Computed values

| compound | space group | case | theory | remark | result | expt. |
|---|---|---|---|---|---|---|
| AuAg2Sb | P3m1 | - | PET-OMat-S (machine-learned potential) | - | elastic modulus C44 5.30 GPa; ν_VRH 0.467; longitudinal wave speed cL in a polycrystal 2.838 km s⁻¹; transverse elastic wave velocity in the polycrystal 0.711 km s⁻¹; elastic-constant Debye temperature TD 88.49 K | - |
| CoAgCu | Imm2 | pressurized to 1.5 GPa | DFT (LDA) | - | average Fermi velocity 2.234 10⁵ m/s; spin polarization near the Fermi level -77.51 %; highest spin magnetic moment among all atomic sites 1.632 Bohr magnetons | - |
| Al4B3P7 | Cm | (001) in-plane biaxial strain of -0.5% | DFT-PBE | doubtful | reciprocal of the direction-averaged inverse hole effective mass 0.355 m_e | - |
| Al2NP | P3m1 | - | DFT-PBE | - | formation energy -0.7 eV atom⁻¹ | - |
| CdS | P3m1 | (0001) in-plane biaxial strain of +1.5% | DFT-r2SCAN | - | electron effective mass m* 0.15 m_e | unstrained CdS (P63mc): electron mass = 0.2 m_e (0 K) |
| LiMn3O2F6 | P21/c | - | PBE+U | - | a 5.597 Å; b 4.773 Å; unit-cell edge length c 10.29 Å; lattice parameter β (conventional cell) 95.30 degrees | - |
| GeSiO4 | Fmmm | - | DFT-PBE | doubtful | reciprocal of the direction-averaged inverse hole effective mass 1.746 m_e | - |
| Mg6AlSn | P-6m2 | (11-20) in-plane biaxial strain of +0.75% | DFT (LDA) | - | electronic density of states near the Fermi level (within about 0.2 eV) 0.358 states/eV per atom | - |
| cubic BN | - | -1.2% uniaxial strain parallel to [110] | non-SCC DFTB (tight binding) | - | E(ε) − E(0) 1.965 meV/atom; longitudinal stress in uniaxial tension (+) or compression (−) -8.433 GPa | - |
| Ti2CN | Pmm2 | +2.4% biaxial strain in the (100) plane | DFT-r2SCAN | - | electronic density of states near the Fermi level (within about 0.2 eV) 0.635 states/eV per atom; average Fermi velocity 2.406 10⁵ m/s; E(ε) − E(0) 18.71 meV/atom; average in-plane normal stress (+ tensile, − compressive) 11.70 GPa | - |
| BiSbSe2 | P3m1 | - | DFT (LDA) | - | formation energy -0.2 eV atom⁻¹ | - |
| InGaO3 | I4/mcm | - | DFT-r2SCAN | - | volume 11 Å^3/atom | InGaO3 (P63/mmc): volume = 11.42 Å³/atom (diffraction) |
| TaSnS2Se2 | - | ultrathin sheet | DFT (LDA) | doubtful | work function Φ 5.5 eV | - |
| Pb2SnTiO6 | P4/mmm | - | DFT-PBE | - | a 4.053 Å; unit-cell edge length c 8.052 Å; density ρ 8.497 g/cm3; mean NN distance 2.156 Å; min. NN distance for Pb 2.801 Å | - |
| Zn5S3Te2 | R3m | - | Stillinger-Weber (force field) | - | volume 23 Å^3/atom | - |
| Ni2AuSn | Cmcm | -2.4% uniaxial strain parallel to [100] | DFT-PBE | - | electronic density of states near the Fermi level (within about 0.2 eV) 0.549 states/eV per atom | - |
| InAlO3 | R-3c | - | AM05 | - | reciprocal of the direction-averaged inverse hole effective mass 1.734 m_e | - |
| Mg3Zn5SSe7 | Pm | - | TPSS | - | electron effective mass m* 0.15 m_e | - |
| HfMo3N4 | Cmmm | - | DFT-HSE06 | - | calculated band gap Eg 0.0 eV | - |
| Pb2ZrGeO6 | Amm2 | (100) in-plane biaxial strain of -1.2% | PET-MAD-S 1.6 (machine-learned potential) | - | volume 13 Å^3/atom | - |
| Fe2SiP | Pmc21 | no spin | DFT-PBEsol | - | electronic density of states near the Fermi level (within about 0.2 eV) 0.752 states/eV per atom | - |
| BeGa2O4 | P21/m | +1.2% biaxial strain in the (001) plane | WC | - | volume 12 Å^3/atom | - |
| Al2PSb | R3m | at 1 GPa | PBE+D3 | - | calculated band gap Eg 0.4 eV | - |
| GaAl2PAs2 | Imm2 | - | HSE06@PBE | - | calculated Eg (direct) 2.344 eV | - |
| Mn2FePt | P4/mmm | - | PBE+rVV10L | - | net magnetization 1.8 μB per atom | - |
| In2Al3As4Sb | R3m | -0.8% uniaxial strain parallel to [11-20] | MACE-MPA-0 (machine-learned potential) | - | volume 27 Å^3/atom | - |
| CoNi3Ge2Si2 | Pm | (001) in-plane biaxial strain of +3% | PBE+rVV10L | - | electronic density of states near the Fermi level (within about 0.2 eV) 0.313 states/eV per atom | - |
| SnSi2O6 | C2 | at 9 GPa | DFT-PBE | - | a 8.477 Å; b 4.616 Å; unit-cell edge length c 5.548 Å; density ρ 4.146 g/cm3; mean NN distance 1.658 Å; shortest center-to-vertex distance in the Si coordination polyhedron 1.613 Å | - |
| Ni3Fe | R-3m | - | MACE-MPA-0 (machine-learned potential) | - | volume 11 Å^3/atom | Ni3Fe (Pm-3m): volume = 11.14 Å³/atom (diffraction) |
| ScTaO4 | Pc | - | DFT-r2SCAN | - | electron effective mass m* 1.31 m_e | - |
| Mg2PtGa | F-43m | - | SevenNet-0 (machine-learned potential) | - | elastic modulus C11 82.04 GPa; elastic modulus C12 94.90 GPa; elastic modulus C44 29.63 GPa | - |
| TiMoH | Cm | - | MACE-MPA-0 (machine-learned potential) | - | formation energy -0.2 eV atom⁻¹ | - |